ordered In$_{0.5}$Ga$_{0.5}$As (P3m1, no. 156), -1.6% biaxial strain in the (0001) plane by r²SCAN → cell volume per atom 25.0 Å3/atom
Mo$_{6}$PtSi (Pm$\bar{3}$, no. 200) by PET-OMAD-S (machine-learned potential) (remark: without LO-TO splitting) → highest-frequency Γ mode without LO–TO splitting 318 cm-1
RbKNiAs$_{2}$ (Cmcm, no. 63) by GGA-PBE → net magnetic moment μ 0.00 μB/atom
Pb$_{2}$BiNbO$_{6}$ (Amm2, no. 38) by MACE-MPA-0 (machine-learned potential) → formation energy from the elements -1.77 eV per atom
Be$_{2}$Cd$_{4}$Se$_{3}$Te$_{3}$ (P3m1, no. 156) by GGA-PBEsol → formation energy from the elements -0.39 eV per atom
NaNbO$_{3}$ (Pm$\bar{3}$m, no. 221) by HSE → calculated smallest direct gap 3.887 eV; vs experimental value: NaNbO3 (Pbcm): smallest direct gap = 4.45 eV (295 K, spectroscopic ellipsometry)
MgSnO$_{2}$ (Imma, no. 74), +0.5% uniaxial strain along [010] by LDA → cell volume per atom 16.1 Å3/atom
Nb3CO2 (P-3m1) by MACE-MPA-0 (machine-learned potential) → C44 41.98 GPa, Poisson's ratio ν$_{H}$ in the Hill approximation 0.388, polycrystalline longitudinal sound velocity 6.316 km s⁻¹, polycrystalline transverse sound velocity 2.707 km s⁻¹, Debye temperature derived from elastic moduli 406.2 K
PbSiCO (P3m1) by GGA-PBEsol → mass density 6.359 g/cc, nearest-neighbor distance averaged over all atoms 1.934 Å, unit-cell parameter a 3.238 Å, unit cell dimension c 7.570 Å, mean bond length between the Pb site and its 4 nearest neighbours 2.527 Å
Pb$_{3}$ZrSn$_{2}$O$_{9}$ (Cm, no. 8) by GGA-PBEsol → calculated band gap 3.00 eV
PdNiSi (P$\bar{6}$2m, no. 189) by GGA-PBEsol → formation energy from the elements -0.70 eV per atom
beta-InSe (P6$_{3}$/mmc, no. 194), -3% biaxial strain in the (0001) plane by PBE+D3 → CBM effective mass 0.10 m_e; vs experimental value: unstrained InSe (phase not stated): electron mass = 0.143 m_e
Hf2ZrTiSi4 (Pm), +3% biaxial strain in the (001) plane by GGA-PBEsol → cell volume per atom 16.9 Å3/atom
TiMo$_{3}$Se$_{4}$Te$_{4}$ (Pm, no. 6), +2.4% biaxial strain in the (001) plane by LDA → N(E) within ~0.4 eV of E$_{F}$ 0.528 states/eV per atom
Ta$_{2}$Nb$_{4}$C$_{3}$N$_{3}$ (P3m1, no. 156) by GGA-PBE → unit-cell parameter a 3.036 Å, unit cell dimension c 16.44 Å, mass density 10.27 g/cc, nearest-neighbor distance averaged over all atoms 2.204 Å
Al$_{2}$TaNbN$_{4}$O$_{2}$ (P1, no. 1) by GGA-PBE → harmonic mean of the directional hole effective masses 2.173 m_e
Sn$_{2}$GeSiO$_{8}$ (Cmmm, no. 65) by LAK → calculated band gap 2.47 eV
CaIn$_{2}$SiGe (I4mm, no. 107), on the lattice of EuIn2SiGe by r²SCAN → calculated band gap 0.00 eV
Fe$_{2}$PtNi$_{5}$ (Pmmm, no. 47) by GGA-PBE → unit-cell parameter a 3.622 Å, cell length b 3.622 Å, unit cell dimension c 7.198 Å, mass density 10.55 g/cc, nearest-neighbor distance averaged over all atoms 2.516 Å, shortest Ni–neighbor distance in the first coordination shell 2.498 Å
β-SiC, -1.2% uniaxial strain along [001] by PET-OMat-S (machine-learned potential) → E$_{strained}$ − E$_{unstrained}$ 1.507 meV/atom, tension-positive uniaxial stress -3.804 GPa
LaCuOSe (P4/nmm, no. 129), +1% uniaxial strain along [100] by GGA-PBEsol → cell volume per atom 17.5 Å3/atom; vs experimental value: unstrained LaCuOSe (P4/nmm): volume = 18.19 Å³/atom (diffraction)
Cu$_{2}$Mn$_{2}$AsBi (P4mm, no. 99) by GGA-PBEsol → N(E) within ~0.2 eV of E$_{F}$ 0.575 states/eV per atom, spin polarization around the Fermi energy -36.45 %, highest spin moment of any atom 3.690 Bohr magnetons
ordered Hf$_{0.5}$Zr$_{0.5}$O$_{2}$ (P$\bar{4}$m2, no. 115), +1% biaxial strain in the (001) plane by PBE0@PBE → calculated smallest direct gap 6.931 eV
InGaNAs (P3m1, no. 156), +1% biaxial strain in the (11-20) plane by rSCAN → N(E) within ~0.2 eV of E$_{F}$ 0.083 states/eV per atom